Computed values

| compound | space group | expt. | method | result |
|---|---|---|---|---|
| Ti2SnO6 | C2/m | - | r²SCAN+U | E$_f$ -2.71 eV/atom |
| wolframite-type nickel molybdate | - | - | DFT (r2SCAN) | net magnetic moment μ 0.00 μ_B/atom |
| AgCu$_2$Y$_6$(0001) surface | No. 189 | - | r²SCAN+rVV10 | γ$_{surf}$ 1.28 J/m2 |
| NbZnAl2 | P4/mmm | - | DFT (r2SCAN) | net magnetic moment μ 0.00 μ_B/atom |
| Ba24Bi15VO64 | R3m | - | hybrid DFT (HSE06) | calculated E$_g$ (with SOC) 3.02 eV |
| Al$_3$Fe$_2$(001) surface | No. 139 | - | RPBE | hydrogen adsorption energy calculated with the RPBE functional -0.03 eV |
| ZnHoCsSe$_3$ | No. 63 | volume 29.64 Å³/atom (153 K, diffraction) | hybrid DFT (HSE06) | atomic volume 30.6 A^3/atom |
| GaRh$_5$Hf$_2$(010) surface | No. 55 | - | DFT (r2SCAN) | γ$_{surf}$ 2.38 J/m2 |
| Be2GeSiN4 | I-4 | - | hybrid DFT (HSE06) | calculated smallest direct gap 4.83 eV; calculated E$_g$ (with SOC) 4.70 eV; mass density 4.17 g/cm³; energy relative to competing phases 8 meV atom⁻¹ |
| ZnNiGd(11-21) surface | No. 189 | - | DFT (r2SCAN) | γ$_{surf}$ 1.21 J/m2 |
| Sn$_3$Au$_8$Sr$_2$Ba | No. 12 | - | DFT (r2SCAN) | bulk modulus 61 GPa |
| Fe$_2$CeSi$_2$(104) surface | No. 139 | - | DFT (r2SCAN) | γ$_{surf}$ 1.59 J/m2 |